Computed values

crystal & space group & system & functional & remark & result & lab value \\
\hline
rhombohedral GaCuSi$_{2}$O$_{6}$ & R3, #146 & neutral O-site vacancy (next to 1 Cu and 2 Si), 40-atom cell & HSE06 & - & calculated largest E$_{g}$ near the Fermi energy 2.673 eV; calculated electronic gap between occupied and empty levels 2.673 eV & - \\
orthorhombic ZnPt$_{4}$La & Cmmm, #65 & Hg dopant on a Zn site, 1 in 6 & r²SCAN & - & DOS within ~0.4 eV of E$_{F}$ 0.397 states/eV per atom & - \\
In7GaAs7Sb & Cm & neutral Ga interstitial, 32-atom cell, from the pure elements & r2SCAN+D3(BJ)-ATM & doubtful: it includes the strain energy of another functional's geometry & formation energy E$_{f}$ 2.2 eV & - \\
triclinic Cd$_{4}$At$_{7}$Cl & P1, #1 & - & HSE06 & - & hole eff. mass (directional harmonic avg.) 0.680 mₑ; excess enthalpy over a mechanical mixture of I$\bar{4}$2d CdAt$_{2}$ and I$\bar{4}$2d CdCl$_{2}$ 3.439 meV per atom & - \\
tetragonal In$_{4}$RbI$_{5}$ & I4/m, #87 & (100) facet, 10.9 Å film & r²SCAN & - & VBM depth below vacuum 5.0 eV & - \\
tetragonal RuTaHf$_{2}$ & P4/mmm, #123 & - & r2SCAN+SOC & - & DOS within ~0.2 eV of E$_{F}$ 0.856 states/eV per atom; avg. Fermi velocity v$_{F}$ 4.315 10⁵ m/s & - \\
monoclinic Bi$_{2}$Pd$_{4}$Ca$_{3}$ & C2/m, #12 & - & PBEsol & - & θ$_{D}$ from elastic constants 202.5 K & - \\
monoclinic TiHfS$_{2}$Se$_{2}$ & C2/m, #12 & N dopant on a S site, 1 in 12 & HSE06+D3(BJ) & - & calculated largest E$_{g}$ near the Fermi energy 0.282 eV; calculated electronic gap between occupied and empty levels 0.000 eV & - \\
tetragonal PdMg$_{2}$ & I4/mcm, #140 & (100) facet, 12.6 Å film & mBEEF & doubtful & DOS within ~0.2 eV of E$_{F}$ 0.441 states/eV per atom & - \\
NbBr2I2 & Immm & Cl substituting for Br, 1 in 12 & evGW0@r2SCAN & - & calculated largest E$_{g}$ near the Fermi energy 1.907 eV; calculated electronic gap between occupied and empty levels 1.907 eV & - \\
hexagonal MoMgN$_{2}$ & P6$_{3}$/mmc, #194 & - & LDA & - & calculated largest E$_{g}$ near the Fermi energy 0.738 eV; calculated electronic gap between occupied and empty levels 0.738 eV & - \\
rhombohedral Al$_{4}$Co$_{2}$Rh & R$\bar{3}$m, #166 & - & r²SCAN & - & DOS within ~0.4 eV of E$_{F}$ 0.566 states/eV per atom & - \\
In$_{4}$ScY$_{3}$ & - & (110)-oriented film, about 10 Å thick, with Al for the outermost In & r²SCAN & - & WF 3.4 eV & - \\
orthorhombic Co$_{6}$Ir$_{6}$WMoTa$_{2}$ & Imm2, #44 & - & r²SCAN & doubtful: the cells may be in different spin or electronic states, so their differences needn't come from the stated change & DOS within ~0.4 eV of E$_{F}$ 0.684 states/eV per atom; excess enthalpy over a mechanical mixture of Amm2 TaWIr$_{3}$Co$_{3}$ and Amm2 TaMoIr$_{3}$Co$_{3}$ 23.47 meV per atom & - \\
monoclinic Zn$_{3}$HgSSe$_{3}$ & Cm, #8 & (010) facet, 8.0 Å film & r²SCAN & - & VBM depth below vacuum 5.9 eV & - \\
monoclinic Cu$_{6}$AgNi & Pm, #6 & neutral B interstitial defect, 32-atom cell, from the pure elements & PBEsol & - & formation energy E$_{f}$ 0.9 eV & - \\
tetragonal magnesium monosulfide & P4$_{2}$/mnm, #136 & - & SOGGA & - & cell volume per atom 23 Å³ per atom & MgS (Fm-3m): volume = 17.61 Å³/atom (diffraction) \\
cubic Ir$_{2}$MnHf & Fm$\bar{3}$m, #225 & (110) facet, 4.4 Å film & r2SCAN+rVV10 & - & magnetic moment 1.1 μB/atom & - \\
chalcopyrite CuBSe$_{2}$ & - & Pt dopant on a Cu site, 1 in 10 & LDA & doubtful & total spin magnetic moment of the cell 0.001 μ_B; largest local spin magnetic moment μ$_{spin}$ 0.000 μ_B & - \\
rhombohedral Ga$_{2}$InBAs$_{4}$ & R3m, #160 & (11$\bar{2}$0) facet, 9.8 Å film & r²SCAN & - & γ$_{surf}$ 0.4 J/m^2 & - \\
monoclinic Sn$_{2}$SiGe$_{2}$ & C2/m, #12 & (010) facet, 7.6 Å film & r2SCAN+rVV10 & - & DOS within ~0.2 eV of E$_{F}$ 0.472 states/eV per atom & - \\
hexagonal Sc$_{2}$As & P$\bar{6}$2m, #189 & - & r²SCAN & - & a-axis length 7.328 Å; cell length c 3.869 Å; ρ 4.563 g/cc; nearest-neighbor distance averaged over all atoms 2.795 Å; min. internuclear distance 2.719 Å & - \\
tetragonal AlZnPdRh & P4mm, #99 & - & PBEsol & - & elastic stiffness constant C$_{13}$ 160.2 GPa; elastic stiffness constant C$_{33}$ 234.5 GPa; elastic stiffness constant C$_{44}$ 101.7 GPa; ν (Hill average) 0.340; polycrystalline longitudinal sound velocity 5.446 km s⁻¹; polycrystalline transverse sound velocity 2.682 km s⁻¹ & - \\
hexagonal PdNi$_{3}$Co$_{12}$ & P$\bar{6}$m2, #187 & - & PET-OMat-S (machine-learned potential) & - & formation energy per atom 0.0 eV/atom & - \\